Simulation summary

We ran PBEsol on Sc$_2$HfCu (space group P4/mmm, no. 123) (+1% uniaxial strain parallel to [001]) (remark: without LO-TO splitting) and found that its highest-frequency Γ mode without LO–TO splitting is 192 cm^-1.
When PbGe$_3$Si (space group Imm2, no. 44) (-3% uniaxial strain parallel to [010]) is calculated with PBEsol (remark: without LO-TO splitting), the highest-frequency Γ mode without LO–TO splitting is 414 cm^-1.
We ran HSE06 on CsNiH (space group Cmcm, no. 63) (same cell size and shape as FrNiH) (remark: without LO-TO splitting) and found that its highest-frequency Γ mode without LO–TO splitting is 1531 cm^-1.
When In$_2$PBi (space group R3m, no. 160) (same cell size and shape as In$_2$PSb) is calculated with r2SCAN (remark: doubtful: differences from other cells or methods may come from unequal k-meshes, smearings or other settings; without LO-TO splitting), the highest-frequency Γ mode without LO–TO splitting is 324 cm^-1.
When Sr$_4$BaO$_5$ (space group I4/mmm, no. 139) is calculated with PBEsol (remark: without LO-TO splitting), the highest-frequency Γ mode without LO–TO splitting is 438 cm^-1.
We ran HSE06 on Ta$_4$W (space group R$\bar{3}$m, no. 166) (-4.5% uniaxial strain parallel to [11$\bar{2}$0]) (remark: without LO-TO splitting) and found that its highest-frequency Γ mode without LO–TO splitting is 181 cm^-1.
We ran HSE06+D3(BJ) on Ta$_3$S$_2$ (space group I4/mmm, no. 139) (same cell size and shape as V$_3$S$_2$) (remark: doubtful: a control may not isolate what it is meant to, or may not be quite as described; without LO-TO splitting) and found that its highest-frequency Γ mode without LO–TO splitting is 483 cm^-1.
We ran MACE-MPA-0 (machine-learned potential) on Sc$_3$PdN (space group I4/mcm, no. 140) (remark: without LO-TO splitting) and found that its highest-frequency Γ mode without LO–TO splitting is 385 cm^-1.
We ran r2SCAN on K$_2$HgPbO$_4$ (space group P2/m, no. 10) (remark: without LO-TO splitting) and found that its highest-frequency Γ mode without LO–TO splitting is 460 cm^-1.
When Sc$_2$NS (space group P6$_3$/mmc, no. 194) is calculated with PBEsol (remark: without LO-TO splitting), the highest-frequency Γ mode without LO–TO splitting is 458 cm^-1.
When L12 Ni$_3$Co (space group Pm$\bar{3}$m, no. 221) ((001) biaxial strain, ε = +2.4%) is calculated with PBEsol (remark: without LO-TO splitting), the highest-frequency Γ mode without LO–TO splitting is 285 cm^-1.
We ran MACE-MPA-0 (machine-learned potential) on MgZr$_3$N (space group Pmmm, no. 47) (remark: without LO-TO splitting) and found that its highest-frequency Γ mode without LO–TO splitting is 456 cm^-1.
We ran PET-OMAD-S (machine-learned potential) on Y$_2$AgSn (space group Fm$\bar{3}$m, no. 225) (remark: without LO-TO splitting) and found that its highest-frequency Γ mode without LO–TO splitting is 153 cm^-1.
When Zn$_3$Y$_6$Al$_2$In (space group Immm, no. 71) is calculated with PBEsol (remark: without LO-TO splitting), the highest-frequency Γ mode without LO–TO splitting is 260 cm^-1.
We ran HSE06+D3 on H$_4$SnNCl$_3$ (space group R3, no. 146) (external pressure of 3 GPa) (remark: without LO-TO splitting) and found that its highest-frequency Γ mode without LO–TO splitting is 3454 cm^-1.
We ran PBEsol on Rb$_2$KTlI$_4$ (space group P2/m, no. 10) (remark: without LO-TO splitting) and found that its highest-frequency Γ mode without LO–TO splitting is 108 cm^-1.
When Mo6RuAlC4 (space group P-6m2) is calculated with PBEsol (remark: without LO-TO splitting), the highest-frequency Γ mode without LO–TO splitting is 688 cm^-1.
When Rb3Cl2Br (space group P-3m1) is calculated with r2SCAN (remark: without LO-TO splitting), the highest-frequency Γ mode without LO–TO splitting is 149 cm^-1.
We ran r2SCAN on Cu$_4$ZnAl (space group C2/m, no. 12) ((100) biaxial strain, ε = -0.75%) (remark: doubtful: it relaxed to a cell whose proportions differ from the given one's by over 8%; without LO-TO splitting) and found that its highest-frequency Γ mode without LO–TO splitting is 318 cm^-1.
When LuTaO$_4$ (space group I$\bar{4}$m2, no. 119) is calculated with MACE-MPA-0 (machine-learned potential) (remark: without LO-TO splitting), the highest-frequency Γ mode without LO–TO splitting is 670 cm^-1.
We ran PBEsol on cotunnite HfO2 (space group Pnma) (remark: without LO-TO splitting) and found that its highest-frequency Γ mode without LO–TO splitting is 690 cm^-1. When HfO2 (P21/c) is measured, the highest zone-centre phonon is 773 cm⁻¹ (Raman scattering).
We ran HSE06 on FeNi$_2$Ag (space group R$\bar{3}$m, no. 166) (remark: without LO-TO splitting) and found that its highest-frequency Γ mode without LO–TO splitting is 261 cm^-1.
We ran r2SCAN on VCrPt$_4$ (space group Pmmm, no. 47) (+3% uniaxial strain parallel to [010]) (remark: doubtful; without LO-TO splitting) and found that its highest-frequency Γ mode without LO–TO splitting is 228 cm^-1.
We ran B3LYP+SOC on MgHgTe$_2$ (space group P$\bar{4}$m2, no. 115) (+1% biaxial strain parallel to (001), zero out-of-plane strain) (remark: without LO-TO splitting) and found that its highest-frequency Γ mode without LO–TO splitting is 232 cm^-1.
When C3Si7 (space group Imm2) is calculated with PET-MAD-S 1.6 (machine-learned potential) (remark: without LO-TO splitting), the highest-frequency Γ mode without LO–TO splitting is 880 cm^-1.
When Au$_3$Zn (space group P6$_3$/mmc, no. 194) is calculated with PBEsol (remark: without LO-TO splitting), the highest-frequency Γ mode without LO–TO splitting is 166 cm^-1.
When BaLa (space group P$\bar{6}$m2, no. 187) is calculated with PBEsol (remark: without LO-TO splitting), the highest-frequency Γ mode without LO–TO splitting is 81 cm^-1.
When PdF$_4$ (space group Fdd2, no. 43) ((001) biaxial strain, ε = +0.8%) is calculated with r2SCAN (remark: without LO-TO splitting), the highest-frequency Γ mode without LO–TO splitting is 668 cm^-1.
We ran WC on RbLiHgF6 (space group P312) (remark: without LO-TO splitting) and found that its highest-frequency Γ mode without LO–TO splitting is 431 cm^-1.
We ran PBEsol on Mg$_4$Te$_3$O (space group P$\bar{4}$3m, no. 215) (remark: without LO-TO splitting) and found that its highest-frequency Γ mode without LO–TO splitting is 394 cm^-1.
When In2O3 (space group Pbcn) is calculated with PBEsol (remark: without LO-TO splitting), the highest-frequency Γ mode without LO–TO splitting is 598 cm^-1. As measured, In2O3 (cubic bixbyite, Ia-3) has a highest zone-centre phonon of 636.2 cm⁻¹ (single crystal, 10 K, Raman spectroscopy).
When ZrAgGa$_2$ (space group P4/mmm, no. 123) (+3% biaxial strain parallel to (001), zero out-of-plane strain) is calculated with HSE06 (remark: without LO-TO splitting), the highest-frequency Γ mode without LO–TO splitting is 197 cm^-1.